First-principles data

When InGa3P2Sb2 in P-4m2, tetragonal is calculated with PBEsol, the shear modulus (Hill average) is 34.23 GPa, the Young's modulus (Hill average) is 86.49 GPa, the elastic constant C11 is 112.0 GPa, the elastic constant C12 is 26.54 GPa, the elastic constant C13 is 44.74 GPa and the elastic constant C33 is 92.67 GPa.
We ran r²SCAN+D4 on La3PS2 in C2/m, monoclinic and found that its density of states within about 0.4 eV of the Fermi level is 0.444 states/eV per atom.
We ran HISS+SOC on chalcopyrite silver aluminium diselenide (at 1 GPa) and found that its computed band gap is 2.79 eV. As measured, AgAlSe2 (I-42d) at ambient pressure has a band gap of 2.55 eV.
When Zr5Ru3 in P4/mmm is calculated with r2SCAN, the density of states within about 0.2 eV of the Fermi level is 0.652 states/eV per atom.